DFT results

At the DFT (PBEsol) level, triclinic nickel(II) metavanadate (-1% uniaxial strain along [001]) shows a unit-cell edge length a of 4.755 Å, a unit-cell parameter b of 7.074 Å, a lattice parameter c of 8.600 Å, a crystallographic density D<sub>x</sub> of 4.535 g/cm3, a mean nearest-neighbour distance of 1.727 Å and a minimum distance from V to its nearest neighbors of 1.627 Å. In experiments on NiV2O6 (P-1), a = 4.791, b = 7.13, c = 8.825 Å (powder X-ray diffraction, on the paper's own axes).

At the DFT (PBE) level, WReSe4 in P-6m2 shows a magnetic moment per atom of 0.10 μ_B/atom.

At the MACE-MPA-0 (machine-learned potential) level, Sc<sub>2</sub>AlBiO<sub>6</sub> in R3, #146 (remark: without LO-TO splitting) shows a top zone-centre optical mode of 623 cm^-1.

At the MACE-MPA-0 (machine-learned potential) level, CsCl-type MnRh shows a cell volume per atom of 14.2 A^3/atom. When it is measured, the volume is 14.20 Å³/atom (diffraction).